{"formula": "Ba3La8SbF32", "sg": "P1", "xc": "PBE0", "calculated band gap [eV]": 3.21}
{"formula": "orthorhombic SrSnN2", "sg": "#33", "xc": "HSE06", "calculated band gap [eV]": 2.47}
{"formula": "tetragonal AgGa2PSe2", "sg": "#119", "xc": "an optimally tuned hybrid with spin-orbit coupling", "calculated band gap [eV]": 1.59}
{"formula": "ilmenite-type ZnTiO3", "xc": "HSEsol", "calculated band gap [eV]": 4.84, "lab value": "band gap = 3.1 eV"}
{"formula": "Fe2Co5", "sg": "C2/m", "xc": "r2SCAN", "calculated band gap [eV]": 0.00}
{"formula": "rhombohedral La2SF4", "sg": "#166", "xc": "HSE06", "calculated band gap [eV]": 4.84}
{"formula": "monoclinic Li3TaO4", "sg": "#13", "xc": "HSE06", "calculated band gap [eV]": 6.30, "lab value": "Li3TaO4 (alloy, Fm-3m): band gap = 4.65 eV"}
{"formula": "tetragonal Ag16Be8HfSi7Te32", "sg": "#82", "xc": "HSEsol", "calculated band gap [eV]": 1.77}
{"formula": "Ag2ZnGeTe4", "sg": "I-4", "xc": "HSE06+D3", "calculated band gap [eV]": 1.05}
{"formula": "Nd4O4Se3", "sg": "Amm2", "xc": "HSE06", "remark": "4f levels left out", "calculated band gap [eV]": 2.18, "lab value": "band gap = 1.87 eV (diffuse reflectance)"}
{"formula": "Pb8Ti7SiO24", "sg": "Pm-3m", "xc": "HSE06", "calculated band gap [eV]": 2.62}
{"formula": "cubic LiSbF6", "sg": "#225", "xc": "r²SCAN+rVV10", "calculated band gap [eV]": 6.09}